First-principles data

HSE12s gives Ca2Co2AgAuGe4 [C222, no. 21] (remark: not the ground state) a density of states within about 0.4 eV of the Fermi energy of 0.278 states/eV per atom, an electron spin polarization in an energy window around E_F of -3.20 % and a maximum local spin moment of 2.072 μ_B.

r²SCAN predicts that Sc3Zr3Ru3Cu2Pt [Imm2, no. 44] has a density of states within about 0.4 eV of the Fermi energy of 0.607 states/eV per atom, a G_H of 45.91 GPa, an E_Hill of 125.0 GPa, a highest phonon frequency at q = 0 for the cell used in the calculation of 268.5 cm^-1, an alloy formation enthalpy from the F-43m parent compounds ScZrRuPt and ScZrRuCu of -5.934 meV/atom and a polycrystalline Poisson's ratio ν (Hill average) of 0.361.

DFT-LDA gives Ta6C5 [C2/m, no. 12] (+2% equibiaxial strain in (001)) a density of states within about 0.4 eV of the Fermi energy of 0.317 states/eV per atom, an E(ε) − E(0) of 15.30 meV/atom and an average in-plane normal stress (+ tensile, − compressive) of 10.32 GPa.

GGA-PBEsol gives Ba4Pd4Te3Se [Imm2] (+3% biaxial strain in the (010) plane) a density of states within about 0.4 eV of the Fermi energy of 0.062 states/eV per atom, an E(ε) − E(0) of 21.41 meV/atom and an average in-plane normal stress (+ tensile, − compressive) of 4.013 GPa.

HSE predicts that NbAl [Pnma, no. 62] has a density of states within about 0.4 eV of the Fermi energy of 0.408 states/eV per atom and a highest phonon frequency at q = 0 for the cell used in the calculation of 355.6 cm^-1.

DFT-LDA gives AgHgSc2Au4Si4 [Imm2, no. 44] a density of states within about 0.4 eV of the Fermi energy of 0.351 states/eV per atom.

HSE gives Ba2Sr2CuPdO4Se2 [I-4m2, no. 119] a density of states within about 0.4 eV of the Fermi energy of 0.239 states/eV per atom, a G_H of 36.39 GPa, an E_Hill of 93.06 GPa, a highest phonon frequency at q = 0 for the cell used in the calculation of 545.9 cm^-1, a polycrystalline Poisson's ratio ν (Hill average) of 0.279 and a v_L (polycrystal) of 4.450 km/s.

GGA-PBEsol gives MoTi5N6 [P4/mmm, no. 123] a density of states within about 0.4 eV of the Fermi energy of 0.467 states/eV per atom, a G_H of 175.4 GPa, an E_Hill of 443.0 GPa, a single-crystal elastic constant C11 of 540.6 GPa, a single-crystal elastic constant C12 of 259.9 GPa and a single-crystal elastic constant C13 of 132.4 GPa.

GGA-PBEsol predicts that Ta4Pd3Pt3 [Cmmm, no. 65] has a density of states within about 0.4 eV of the Fermi energy of 0.657 states/eV per atom, a G_H of 95.07 GPa, an E_Hill of 251.7 GPa, a highest phonon frequency at q = 0 for the cell used in the calculation of 202.6 cm^-1, an alloy formation enthalpy from the I4/mmm parent compounds Ta2Pd3 and Ta2Pt3 of -8.762 meV/atom and a polycrystalline Poisson's ratio ν (Hill average) of 0.324.

GGA-PBEsol predicts that Co2Ni4Pt3 [C2/m, no. 12] has a density of states within about 0.4 eV of the Fermi energy of 1.199 states/eV per atom, an electron spin polarization in an energy window around E_F of -63.54 %, a G_H of 118.1 GPa, an E_Hill of 305.4 GPa, a highest phonon frequency at q = 0 for the cell used in the calculation of 285.8 cm^-1 and a maximum local spin moment of 1.932 μ_B.

r²SCAN predicts that Ga5AlAs4N2 [P3m1, no. 156] has a density of states within about 0.4 eV of the Fermi energy of 0.074 states/eV per atom.

DFT-LDA predicts that YMn2Ge2 [I4/mmm, no. 139] has a density of states within about 0.4 eV of the Fermi energy of 0.682 states/eV per atom, an electron spin polarization in an energy window around E_F of -6.60 % and a maximum local spin moment of 1.821 μ_B. Experiment gives it an ordered moment of 2.23 μB (for Mn, 2 K, neutron powder diffraction).

r²SCAN predicts that Pt5Se6Te4 [P3m1, no. 156] (at 1.5 gigapascals) has a density of states within about 0.4 eV of the Fermi energy of 0.301 states/eV per atom.

r2SCAN+SOC predicts that NaCl-type CdSe has a density of states within about 0.4 eV of the Fermi energy of 0.240 states/eV per atom.

WC gives Ti2PtNiSi2 [Pmn21, no. 31] (remark: doubtful: the average over energy may be far from the value at the Fermi level itself, and can even change the other way) a density of states within about 0.4 eV of the Fermi energy of 0.489 states/eV per atom.

GGA-PBEsol gives Y6NbO12 [R-3, no. 148] a density of states within about 0.4 eV of the Fermi energy of 0.554 states/eV per atom, a G_H of 64.45 GPa, an E_Hill of 170.5 GPa, a single-crystal elastic constant C11 of 254.3 GPa, a single-crystal elastic constant C12 of 131.9 GPa and a single-crystal elastic constant C13 of 99.13 GPa.

r2SCAN+D3(BJ)-ATM gives Ru3WO8 [Immm, no. 71] a density of states within about 0.4 eV of the Fermi energy of 0.444 states/eV per atom.

r²SCAN gives Sr2MnO3 [C2/m, no. 12] a density of states within about 0.4 eV of the Fermi energy of 0.107 states/eV per atom, an electron spin polarization in an energy window around E_F of 7.52 %, a highest phonon frequency at q = 0 for the cell used in the calculation of 547.2 cm^-1 and a maximum local spin moment of 3.167 μ_B.

r2SCAN+D3(BJ) predicts that Hf2SnS4TeSe [Cm, no. 8] has a density of states within about 0.4 eV of the Fermi energy of 0.166 states/eV per atom, a highest phonon frequency at q = 0 for the cell used in the calculation of 318.6 cm^-1 and an alloy formation enthalpy from the Cm parent compounds Hf2SnS4Se2 and Hf2SnS4Te2 of -5.229 meV/atom.

GGA-PBEsol gives TaSi5Mo2Ru4 [I4/mmm] a density of states within about 0.4 eV of the Fermi energy of 0.481 states/eV per atom, a G_H of 91.23 GPa, an E_Hill of 245.1 GPa, a single-crystal elastic constant C11 of 382.1 GPa, a single-crystal elastic constant C12 of 200.6 GPa and a single-crystal elastic constant C13 of 194.1 GPa.

TM gives LiNi3 [Pm-3m, no. 221] a density of states within about 0.4 eV of the Fermi energy of 1.063 states/eV per atom, an electron spin polarization in an energy window around E_F of -38.25 % and a maximum local spin moment of 0.542 μ_B.

HSE gives CVMo [P2/m] a density of states within about 0.4 eV of the Fermi energy of 0.387 states/eV per atom, a highest phonon frequency at q = 0 for the cell used in the calculation of 766.0 cm^-1 and an alloy formation enthalpy from the P-3m1 parent compounds CV2 and CMo2 of -17.78 meV/atom.

HSE predicts that La2PtSi2Ge [Pmm2, no. 25] has a density of states within about 0.4 eV of the Fermi energy of 0.365 states/eV per atom and an alloy formation enthalpy from the Pmm2 parent compounds La2PtGe3 and La2PtSi3 of -9.972 meV/atom.

HSE predicts that W3NbSi8 [P4/mmm, no. 123] has a density of states within about 0.4 eV of the Fermi energy of 0.152 states/eV per atom.